DFT results

Compound; Space group; System; experiment; Theory; Remark; Result
monoclinic Ga(SeO₄)F; C2/c, No. 15; -; -; HSE06 hybrid DFT; -; E_f -1.32 eV atom⁻¹
rhombohedral potassium niobate; R3m, No. 160; -; -; r2SCANh; -; calculated bandgap 3.59 eV
monoclinic ScSbO₄; P2₁/c, No. 14; -; -; r2SCAN, Reuss's bound at 300 K; -; bulk modulus in the Reuss approximation at room temperature from the r2SCAN meta-GGA 186.7 GPa
monoclinic Rb₂SnTe₄; P2₁/c, No. 14; -; -; r2SCAN meta-GGA; -; electronic contribution to the dielectric constant from r2SCAN 6.28
wurtzite lanthanum nitride (0001) surface; -; -; -; r2SCAN meta-GGA; may be polar; γ_surf 0.93 J/m²
NaLiB2C2; P-3m1; -; -; r2SCAN meta-GGA; -; E_f -0.28 eV atom⁻¹
rhombohedral NiMn(BO₃)₂; R-3, No. 148; -; -; r2SCAN+U; -; E_f -2.15 eV atom⁻¹
rhombohedral Mg₄SnW₂O₁₂; R-3, No. 148; temperature: 300; -; Boltzmann equation in r2SCAN; -; "r2SCAN direction-averaged lattice thermal conductivity κL at room temperature 7.3 W/(m·K); lowest directional κL at room temperature (r2SCAN, phonon BTE) 7.23 W/(m·K); κL anisotropy (max/min) at room temperature from the r²SCAN phonon BTE 1.02; mean relative spectral width of the phonon modes at room temperature from Boltzmann transport theory at the r²SCAN level 1.52 %; ratio of coherence conductivity κc to total lattice thermal conductivity κL at room temperature (BTE with the r2SCAN functional) 5.95 %"
monoclinic CaAgNiReO₆; P2₁, No. 4; temperature: 300; -; Boltzmann equation in r2SCAN+U; -; "mean relative phonon linewidth at room temperature (r2SCAN+U) 2.6 %; fraction of the lattice thermal conductivity from wave-like tunneling at room temperature in r2SCAN with a Hubbard U correction 13 %"
hexagonal Mg₃VS₄; P6₃/mmc, No. 194; -; -; r2SCAN+rVV10; -; E_f -1.59 eV atom⁻¹
CuAlSiO4; R3; -; -; r2SCAN+U; -; E_f -2.63 eV atom⁻¹
rhombohedral GaAlO₃; R3c, No. 161; temperature: 300, grain: 20; -; Boltzmann equation in the hybrid HSE06; -; "mean phonon thermal conductivity at room temperature from Boltzmann transport with the HSE06 hybrid functional 16.74 W/(m·K); κL along the lowest-κ direction at room temperature (HSE06, BTE) 15.76 W/(m·K); ratio of maximum to minimum directional lattice thermal conductivity at room temperature from the Boltzmann transport equation with HSE06 1.19; mean relative phonon linewidth at room temperature (BTE, HSE06) 1.32 %; wave-like tunneling fraction of κL at room temperature from the Boltzmann transport equation with HSE06 2.70 %; κl,avg (HSE06, T = 300 K, grain size 20 nm) 5.3 W/(m·K)"
rhombohedral CsScSe₂; R-3m, No. 166; temperature: 300, bands: hse06, carriers: electrons, doping: 19; -; AMSET without the carriers' screening of phonons (r2SCAN's bands fitted to HSE06's, with spin-orbit coupling); -; "AMSET electron drift mobility at room temperature 26 cm2/V·s; electron drift mobility along the second-best axis at room temperature from AMSET 29 cm2/V·s; fraction of electron scattering due to polar phonons in the pure crystal at room temperature 99 %; electron POP scattering rate at room temperature (undoped crystal) 129.6 per ps; electron mobility at n = 10¹⁹ cm⁻³ and 300 K (AMSET) 21 cm2/V·s; AMSET n-type conductivity at room temperature for n = 10¹⁹ cm⁻³ 34 S/cm"
NbBO4; I41/amd; -; -; r2SCAN meta-GGA; -; "mean linear thermal expansion coefficient at room temperature within the full quasi-harmonic approximation (r2SCAN) 3.4 ppm/°C; degree of cancellation of the positive thermal expansivity contribution by negative-γ phonon modes at room temperature (r2SCAN meta-GGA) 3 %"
rhombohedral ZnGeF₆ (zinc hexafluorogermanate); R-3, No. 148; -; -; HSE06 hybrid DFT; -; calculated bandgap 7.23 eV
rhombohedral Sn₃Sb₂Te₂; R-3m, No. 166; -; -; vdW-DF3-opt2; -; "D_calc 6.73 g/cm³; N(EF) 0.476 per eV per atom"
tetragonal Hf₃Co₂Cu₂Sb₄; P-4m2, No. 115; temperature: 300, bands: hse06, carriers: electrons, doping: 19; -; perturbation theory (r2SCAN); -; ε∞ (AMSET input) 19.4
trigonal Bi₂Ti₂O₇ (bismuth pyrotitanate); P3₂, No. 145; -; -; r2SCANh, of the electrons alone, at long wavelengths; -; "RI 2.441; optical birefringence 0.005"
cubic NiO₂ (nickel dioxide); Fd-3m, No. 227; -; -; r2SCAN+U; -; "Debye average elastic wave velocity (vm) 4.20 km/s; longitudinal sound velocity along the fastest direction 7.00 km/s; lowest elastic wave velocity along any direction 3.19 km/s; longitudinal acoustic impedance of the polycrystalline aggregate 33.2 MRayl; minimum lattice thermal conductivity at room temperature (Cahill model) 1.37 W/(m·K)"
monoclinic YFe₃RhAs₁₂; P2/c, No. 13; -; -; r2SCAN meta-GGA; -; incompressibility 130 GPa
orthorhombic Be₇SiN₆; C222, No. 21; -; -; r2SCAN meta-GGA; -; electronic contribution to the dielectric constant from r2SCAN 4.37
C40 NbSi2; P6222; (11-20) surface; -; DFT (PBEsol); -; γ_surf 2.37 J/m²
trigonal ScAlTeO₆ (11-21) surface; P321, No. 150; -; -; r2SCAN meta-GGA; may be polar; γ_surf 1.42 J/m²
Y3ScO6; R-3; -; -; r2SCAN meta-GGA; -; E_f -3.87 eV atom⁻¹
tetragonal CuBe₂; I4/mmm, No. 139; spin-orbit: if heavy; -; linear response in r2SCAN; -; λ 0.30
cubic SnSe₂ (tin diselenide); Fd-3m, No. 227; neutral Se vacancy; -; r2SCAN meta-GGA; -; "vacancy formation energy of the most electronegative element 0.97 eV; change in net magnetic moment per vacancy 0.00 Bohr magnetons"
rhombohedral ZrN (zirconium nitride); R-3m, No. 166; -; ZrN (Fm-3m): bulk modulus = 248 GPa; r2SCAN meta-GGA; -; incompressibility 259 GPa
Bi2Hg4TaO3F7; Pc; wavelength: 633, thickness: 10; -; r2SCAN+rVV10, for the best-conducting or the mean polarisation; -; lowest plasmon excitation energy (polarization-averaged or polarized along the best-conducting direction) 2.65 eV
tetragonal In₄As₃Se; I-42m, No. 121; -; -; r2SCAN+rVV10; -; "D_calc 5.37 g/cm³; ΔE vs. competing phases 104 meV per atom; atomization energy per atom 3.14 eV atom⁻¹; N(EF) 0.27 per eV per atom"
triclinic Cu₂Zn₃(AsO₄)₃; P-1, No. 2; -; -; r2SCAN+U; -; mean atomic volume 13.4 Å³ per atom
cubic Bi₂O₃ (bismuth oxide); I-43d, No. 220; -; -; DD-RSH-CAM with spin-orbit coupling; -; offset of the lowest direct gap above the band gap calculated with DD-RSH-CAM 0.00 eV
NaMgScTeSe2; R3m; -; -; r2SCAN meta-GGA; -; "D_calc 4.02 g/cm³; ΔE vs. competing phases 33 meV per atom; atomization energy per atom 3.91 eV atom⁻¹"